First-principles data

Within DFT (PBEsol), Al₂PdIr₂MnTi₂ [P4̄m2] is found to have a formation energy from the elements of -0.85 eV per atom. Within PET-MAD-S 1.6 (machine-learned potential), Bi₂CoZr₃Hf₃ [P6̄2m] ((0001) in-plane biaxial strain of -1%) is found to have a mean atomic volume of 21.5 Å^3/atom. InGa6As3Sb4 [R3m] (-3% biaxial strain in the (0001) plane) was studied in DFT (r2SCAN), where its lattice strain Δd/d0 of the (0001) planes equals 1.456 %. Within revTPSS, CuAgTa [P4/nmm] (remark: doubtful: it includes the strain energy of another functional's geometry) is found to have a formation energy from the elements of 0.08 eV per atom. Within DFT (r2SCAN), Co₄NiGe₂ [R3̄m] is found to have a net magnetic moment μ of 0.39 Bohr magnetons per atom. Zr3AlN [Cmcm] (+0.8% biaxial strain in the (010) plane) was studied in HSEsol, where its computed E_gap equals 0.00 eV. Fe₂Sb₃ [R3̄c] was studied in rVV10 (remark: doubtful), where its formation energy from the elements equals 0.10 eV per atom. Au₂Ba₃P₄ [C2/m] was studied in DFT (PBEsol), where its mean bond length between the Au site and its 3 nearest neighbours equals 2.484 Å. Within SevenNet-0 (machine-learned potential), Ta₂YLaO₈ [P2] is found to have a formation energy from the elements of -3.29 eV per atom. Within SOGGA11, SnPt₆Sr₂ [C2/m] is found to have a mean atomic volume of 20.2 Å^3/atom. Within DFT (r2SCAN), CaCu₂SiS₃Se [Cm] is found to have a mean bond length between the Ca site and its 4 nearest neighbours of 2.794 Å. Within MACE-MPA-0 (machine-learned potential), In₄SiO₈ [C2/m] is found to have a mean atomic volume of 13.6 Å^3/atom. C₂₂H₂₄S₂ [P1̄] (P = 3 GPa) was studied in HSE06+D3, where its me* equals 3.89 m_0. MgCu2WN4 [I-42m] (+3% uniaxial strain along [100], other dimensions held) was studied in v2-sregTM, where its computed E_gap equals 0.00 eV. Within MS2, trigonal Se [P3121] is found to have a computed Eg (direct) of 1.368 eV. Experiment gives it a smallest direct gap of 1.95 eV (at an unstated temperature). MnSe5F [P1] was studied in hybrid DFT (HSE06) (remark: doubtful: it includes the strain energy of another functional's geometry), where its formation energy from the elements equals -0.52 eV per atom.